Simulation summary

* AlCuF8K4 (No. 12): GGA-PBEsol cell volume per atom 15.6 Å3/atom
* Sr2CaMoO6 (Fm-3m), at 6 GPa: GGA-PBEsol cell volume per atom 13.3 Å3/atom [measured: Sr2CaMoO6 (P21/c) at ambient pressure: volume = 13.79 Å³/atom (diffraction)]
* GaInNSb (No. 25): MACE-MPA-0 (machine-learned potential) (remark: doubtful: it relaxed to a cell whose proportions differ from the given one's by over 8%) cell volume per atom 21.5 Å3/atom
* AgLiNbO6Ta (No. 146), +2% uniaxial strain along [0001]: MACE-MPA-0 (machine-learned potential) cell volume per atom 12.2 Å3/atom